| Crystal | Space group | System | Method | Remark | Result | experiment |
|---|---|---|---|---|---|---|
| B1 magnesium sulfide | - | - | GGA-PBE | - | theoretical energy band gap 2.83 eV | - |
| ErVC2 | R-3m | on the lattice of ErNbC2 | PBE+U | - | magnetic moment 0.75 μB per atom | - |
| ordered Ba₀.₅Sr₀.₅ZrO₃ | Fm3̄m, no. 225 | - | GGA-PBEsol | - | cell parameter a 8.317 Å; density 5.811 g cm⁻³; average nearest-neighbor distance ⟨dNN⟩ 2.252 Å | - |
| indium monotelluride (InTe) | P6̄m2, no. 187 | ε_biax = -0.75% in the (0001) plane | PBE+D3(BJ) | - | cell parameter a 4.277 Å; unit-cell edge length c 17.40 Å; density 5.843 g cm⁻³; average nearest-neighbor distance ⟨dNN⟩ 2.810 Å; shortest Te–X distance (X in the first shell) 2.843 Å; largest Te–ligand distance in the first coordination shell 2.846 Å | unstrained InTe (tetragonal, I4/mcm): density = 6.29 g/cm³ |
| TaMoN₂ | P6₃/mmc, no. 194 | - | rSCAN | - | theoretical energy band gap 0.00 eV | - |
| PbGeO₂Te | I4mm, no. 107 | - | GGA-PBEsol | - | density 8.125 g cm⁻³; average nearest-neighbor distance ⟨dNN⟩ 2.348 Å; cell parameter a 3.631 Å; unit-cell edge length c 13.63 Å; average nearest-neighbor distance at the 4-coordinate Ge site 2.018 Å | - |
| V₆GaSi | Pm3̄, no. 200 | ε_biax = +1.5% in the (001) plane | MACE-MPA-0 (machine-learned potential) | - | average volume per atom 13.4 Å^3/atom | - |
| trigonal barium disilicide | P3̄m1, no. 164 | - | MACE-MPA-0 (machine-learned potential) | without LO-TO splitting | highest-frequency Γ mode without LO–TO splitting 346 cm^-1 | BaSi2 (orthorhombic, Pnma): highest zone-centre phonon = 486 cm⁻¹ (film, Raman microscopy) |
| Ba2ZrTiO6 | I4/mmm | on the lattice of Ba2ZrPbO6 | HSE | - | theoretical energy band gap 3.51 eV | unstrained Ba2ZrTiO6 (alloy, Pm-3m): band gap = 3.3 eV (diffuse reflectance) |
| EuMg₂Sb₂ | P3̄m1, no. 164 | - | r²SCAN | - | magnetic moment 1.40 μB per atom | saturation moment per atom = 1.4 μB (trigonal CaAl2Si2-type, single crystal, in a saturating field, 1.8 K, isothermal magnetization up to 5.5 T) |
| ordered NiGe₀.₂₅Si₀.₇₅ | R3, no. 146 | - | GGA-PBE | - | density 6.785 g cm⁻³; average nearest-neighbor distance ⟨dNN⟩ 2.384 Å; cell parameter a 6.436 Å; unit-cell edge length c 8.016 Å; average nearest-neighbor distance at the 13-coordinate Ni site 2.621 Å | - |
| Cr3Ga | Pm-3n | - | GGA-PBE | - | D(E) averaged from about 0.2 eV below to about 0.2 eV above EF 0.663 states/eV per atom | - |
| nitinol (TiNi) | P6̄m2, no. 187 | under 7.5 GPa | GGA-PBE | - | average volume per atom 13.1 Å^3/atom | TiNi (P21/m) at ambient pressure: volume = 13.73 Å³/atom (diffraction) |
| LuYAl₂O₆ | R32, no. 155 | - | HSE06@PBE | - | theoretical smallest valence-to-conduction band gap at the same k-point 7.082 eV | - |
| manganese(II) chloride (MnCl₂) | C2/m, no. 12 | under uniaxial strain of +2% in the [100] direction | r2SCAN+rVV10 | - | magnetic moment 0.00 μB per atom | - |
| CaZn₅O₆ | Cm, no. 8 | - | MACE-MPA-0 (machine-learned potential) | - | lowest zone-center optical phonon frequency (negative if imaginary) 74.93 cm^-1 | - |
| ordered Hf₀.₂₅Zr₀.₇₅N | P6̄m2, no. 187 | ε_biax = -2.25% in the (0001) plane | GGA-PBEsol | - | strain energy Es 23.34 meV atom⁻¹; mean biaxial stress (tension positive) -14.09 GPa | - |
| Hf₂Si₄CGe₅ | P3m1, no. 156 | - | r²SCAN | - | formation enthalpy 0.36 eV per atom | - |
| rock-salt CdS | Fm-3m | - | GGA-PBE | doubtful: it includes the strain energy of another functional's geometry | energy relative to wurtzite 132.1 meV atom⁻¹ | - |
| In₂GaAlS₅O | Cm, no. 8 | under uniaxial strain of -2.4% in the [010] direction | HSE06@PBE | - | theoretical energy band gap 1.30 eV | - |
| LaAlZrO₅ | Amm2, no. 38 | under 6 GPa | r²SCAN | doubtful | directional harmonic mean hole mass ⟨1/mh*⟩⁻¹ 4.571 m_0 | - |
| YbC₆ | P6₃/mmc, no. 194 | ε_biax = -1.5% in the (0001) plane | PBE+D4 | - | D(E) averaged from about 0.4 eV below to about 0.4 eV above EF 0.197 states/eV per atom; strain energy Es 12.71 meV atom⁻¹; mean biaxial stress (tension positive) -13.65 GPa | - |
| fluorite-type cobalt disilicide | Fm3̄m, no. 225 | ε_biax = -0.8% in the (001) plane | MACE-MPA-0 (machine-learned potential) | - | strain energy Es 0.865 meV atom⁻¹; mean biaxial stress (tension positive) -1.339 GPa | - |
| Cd₅ZnS₅Se | P2, no. 3 | under uniaxial strain of +1.5% in the [001] direction | GGA-PBEsol | - | directional harmonic mean hole mass ⟨1/mh*⟩⁻¹ 0.262 m_0; strain energy Es 0.556 meV atom⁻¹; σ (uniaxial, tension positive) 0.558 GPa | - |